DFT results

With PET-OMAD-S (machine-learned potential), we obtain for tetragonal GeO2 (uniaxial strain ε = -2.4% along [001]) a volume of 9.4 Å³/atom. Experimentally, unstrained GeO2 (P42/mnm) has a volume of 9.26 Å³/atom (diffraction). Calculations on Au2CuGe3 in P-3m1 (+1.5% isotropic strain within the (0001) plane) with PBE yield a volume of 19.1 Å³/atom. Calculations on face-centered cubic Pd with optB86b-vdW yield a volume of 14.9 Å³/atom. As measured, it has a volume of 14.75 Å³/atom (diffraction). With PBE, we obtain for CuAlMo2S8 in P2 a volume of 17.7 Å³/atom.